Task: estimate the PET-OMAD-S (machine-learned potential) result for Pb3ZnSTe3 in Amm2.
Answer: atomic volume 31.0 Å³/atom

Q: What does PBEsol give for V3Cu in Cmmm (at 20 GPa)?
A: The atomic volume is 11.4 Å³/atom.

Q: What does PBEsol give for MgZn4Te3Se2 in P1, triclinic?
A: The atomic volume is 26.5 Å³/atom.

Q: What does r²SCAN+D3(BJ) give for Au4Se4Br3Cl in P1, triclinic?
A: The atomic volume is 27.2 Å³/atom.

Q: What does PBEsol give for WVSi2 in P-6m2?
A: The atomic volume is 13.8 Å³/atom.

Task: estimate the LDA result for CdZn2S3 in Cc.
Answer: atomic volume 20.4 Å³/atom

Task: estimate the PBEsol result for Rb2AuCuSe2 in C2/m, monoclinic (uniaxial strain ε = +2% along [001]).
Answer: atomic volume 33.8 Å³/atom

Q: What does PBEsol give for K2YO6Cl in Fm-3m, cubic?
A: The atomic volume is 11.9 Å³/atom.

Task: estimate the r2SCAN result for Al5Sb3Se3 in Pmm2.
Answer: atomic volume 28.4 Å³/atom

Task: estimate the LDA result for Sc2TeS in P63/mmc, hexagonal ((0001) plane strained biaxially by -2.4%).
Answer: atomic volume 19.0 Å³/atom

Task: estimate the r2SCAN result for ScNbGa in P4/nmm, tetragonal.
Answer: atomic volume 19.4 Å³/atom

Q: What does r2SCAN give for Fr2CsAgF6 in Fm-3m, cubic?
A: The atomic volume is 22.6 Å³/atom.

Task: estimate the PET-MAD-S 1.6 (machine-learned potential) result for MgZnS2 in P3m1, trigonal (uniaxial strain ε = +2% along [1-100]).
Answer: atomic volume 21.3 Å³/atom

Q: What does HSE06 give for MgHg3Se3Te in P3m1, trigonal?
A: The atomic volume is 30.2 Å³/atom.

Q: What does r²SCAN+D3(BJ) give for In2Te5 in C2/m?
A: The atomic volume is 34.8 Å³/atom.
In the lab, In2Te5 (C2/c) shows a volume of 35.19 Å³/atom (diffraction).

Q: What does MS-B86bl give for ScRhPt2 in P4/mmm, tetragonal?
A: The atomic volume is 15.3 Å³/atom.

Task: estimate the LDA result for Ca2SnO4 in Pbam, orthorhombic.
Answer: atomic volume 12.6 Å³/atom
Experimentally, Ca2SnO4 (Pbam) has a volume of 13.02 Å³/atom (diffraction).

Q: What does BLYP give for MgYIr2Ge2 in P-3m1?
A: The atomic volume is 18.8 Å³/atom.

Task: estimate the r2SCAN result for LaScPt2Zn in I-4m2, tetragonal.
Answer: atomic volume 20.8 Å³/atom

Task: estimate the PBEsol result for RuCuNiAl3 in P3m1, trigonal.
Answer: atomic volume 12.6 Å³/atom

Q: What does MACE-MPA-0 (machine-learned potential) give for CoCu5Al6 in C2/m, monoclinic (remark: doubtful: it relaxed to a cell whose proportions differ from the given one's by over 8%)?
A: The atomic volume is 13.0 Å³/atom.

Q: What does r²SCAN+rVV10 give for CuSnGe2O6 in R3, rhombohedral?
A: The atomic volume is 11.3 Å³/atom.

Q: What does vdW-DF3-opt1 give for rhombohedral Bi in R-3m?
A: The atomic volume is 35.1 Å³/atom.
In the lab, it shows a volume of 35.39 Å³/atom (diffraction).

Q: What does HSE06+D3(BJ) give for AlGaSnI6 in R3, rhombohedral (uniaxial strain ε = +1% along [1-100])?
A: The atomic volume is 38.5 Å³/atom.

Task: estimate the LDA result for MoWSe3Te in P3m1.
Answer: atomic volume 20.6 Å³/atom

Task: estimate the HSE06 result for Ta2VB4 in Immm.
Answer: atomic volume 9.7 Å³/atom

Q: What does SevenNet-l3i5 (machine-learned potential) give for ZnVGe in P4/nmm, tetragonal?
A: The atomic volume is 15.2 Å³/atom.

Task: estimate the SCAN+rVV10 result for CsRbSn2O3 in R-3m, rhombohedral.
Answer: atomic volume 24.3 Å³/atom

Q: What does PBEsol give for Ca4Si2Se7S in Pm, monoclinic?
A: The atomic volume is 24.6 Å³/atom.

Task: estimate the PET-OMAD-S (machine-learned potential) result for HfZn2 in P-3m1, trigonal.
Answer: atomic volume 16.2 Å³/atom
In the lab, HfZn2 (Fd-3m) shows a volume of 16.34 Å³/atom (diffraction).

Task: estimate the vdW-DF2 result for Fr3CsCuBr3 in Amm2, orthorhombic.
Answer: atomic volume 53.7 Å³/atom

Task: estimate the PET-MAD-S 1.6+D3(BJ) (machine-learned potential) result for Ca3WO6 in C2/m, monoclinic.
Answer: atomic volume 12.9 Å³/atom
In experiments on Ca3WO6 (P21/c), the volume is 12.91 Å³/atom (diffraction).